tetragonal magnesium fluoride, +3% biaxial strain in the (110) plane by hybrid DFT (HSE06) → computed smallest direct gap 9.091 eV; vs measured: unstrained MgF2 (P42/mnm): band gap = 12.2 eV
cubic copper(I) tetracyanoborate (CuBC4N4) [P-43m, #215], +1% biaxial strain in the (110) plane by rSCAN → computed smallest direct gap 3.481 eV
alpha-gallium(III) oxide by DFT (r2SCAN) → computed smallest direct gap 3.717 eV; vs measured: smallest direct gap = 5.3 eV (α (corundum))
monoclinic PtSn2S6 [C2/m, #12] by DD-r2SCANH → computed smallest direct gap 2.532 eV
ZrO2 [Pca21], +1.5% biaxial strain in the (010) plane by MS1 → computed smallest direct gap 4.494 eV; vs measured: unstrained ZrO2 (monoclinic, P21/c): smallest direct gap = 5.3 eV (electron energy loss spectroscopy)
cubic Cd3BeS4 [P-43m, #215] by TPSS → computed smallest direct gap 1.853 eV
monoclinic C2H4O2SSe [Pc, #7] by DFT-PBEsol → computed smallest direct gap 3.220 eV
monoclinic C8H18N2O4 [C2/m, #12], at 6 GPa by HSE12 → computed smallest direct gap 6.838 eV
orthorhombic sulphur (S) [Cmcm, #63], at 3 GPa by TASK → computed smallest direct gap 1.646 eV
tetragonal Ca2OPo [P4/nmm, #129] by hybrid DFT (HSE06) → computed smallest direct gap 2.614 eV
monoclinic C5H5Cl3Ti [P21/m, #11] by DD-RSH-CAM → computed smallest direct gap 5.670 eV
Ag2InGaS4 [I-42m] by GW (G0W0 from r2SCAN) → computed smallest direct gap 1.473 eV